Simulation summary

| Crystal | Space group | Case | measured | Theory | Remark | Result |
|---|---|---|---|---|---|---|
| tetragonal La2MnO4 | P42/ncm, No. 138 | - | - | r²SCAN+U | - | magnetic moment per atom 0.0 μ_B/atom |
| orthorhombic K7AsS2 | Ibam, No. 72 | (211) face | - | r²SCAN+rVV10 | a learned potential puts a cut that couldn't be used 0.06 J/m² lower | electron affinity (semilocal DFT) 1.04 eV; depth of the valence band maximum below the vacuum level in semilocal DFT 2.10 eV |
| YSc2Ge6SbTe12 | C2/m | (13-3) surface, slab: large | - | the study of adsorption in HSE06 (starting from r²SCAN's structures) | - | HSE06 adsorption energy of CO -0.65 eV |
| rhombohedral Cu3AsTe3Se | R3m, No. 160 | (0001) face | - | RPBE | - | RPBE-calculated adsorption energy E_ads for CO -0.52 eV |
| tetragonal Ir2PtGe7 | I4/mmm, No. 139 | (112) face | - | r2SCAN meta-GGA | - | specific surface energy 0.6 J m⁻² |
| triclinic Cu15IrB16Se16S16 | P1, No. 1 | - | - | r²SCANh | - | calculated band gap E_g 1.3 eV |
| triclinic Ba24AuIn16P31 | P1, No. 1 | - | - | HSEsol | - | calculated band gap E_g 0.8 eV |
| anorpiment (diarsenic trisulfide) | P-1, No. 2 | - | As2S3 (monoclinic alpha (orpiment), P21/c): band gap = 2.7 eV (optical absorption) | r²SCAN+rVV10 | - | calculated band gap E_g 2.0 eV |
| hexagonal RhPtSb2 | P-6m2, No. 187 | - | - | r2SCAN meta-GGA | - | bulk elastic modulus 147 GPa |
| AcCu8In7O16 | P2/m | (100) surface | - | r2SCAN meta-GGA | - | specific surface energy 0.7 J m⁻² |
| tetragonal MgAu2InSn2 | P-4m2, No. 115 | - | - | r2SCAN meta-GGA | - | volumetric mass density 9.19 g/cm^3; ΔE vs. competing phases 2 meV atom⁻¹; atomisation energy per atom 3.25 eV/atom; DOS at E_F 0.27 per eV per atom |
| hexagonal Li2CoN | P6/mmm, No. 191 | - | - | r2SCAN meta-GGA | - | maximum local moment m_max 1.44 Bohr magnetons; magnetic polarization J 0.00 T; min(E_non-FM) − E_FM -394 meV per magnetic atom |
| hexagonal magnesium diboride | - | (0001) face | - | DFT (PBEsol) | - | specific surface energy 2.1 J m⁻² |
| orthorhombic SmMnSi2 | Cmcm, No. 63 | - | saturation moment per atom = 0.475 μB (powder, 4.2 K, magnetisation extrapolated to infinite field) | r2SCAN meta-GGA | 4f moments left out | maximum local moment m_max 3.10 Bohr magnetons; magnetic polarization J 0.00 T; magnitude of the spin polarisation P at the Fermi energy 0.00 %; min(E_non-FM) − E_FM -44 meV per magnetic atom |
| orthorhombic Ru5Al6 | Immm, No. 71 | - | - | r2SCAN meta-GGA | - | ΔE_f -0.6 eV/atom |
| monoclinic Mn6B2C | C2/m, No. 12 | - | - | r2SCAN meta-GGA | - | V/N 10 Å^3/atom |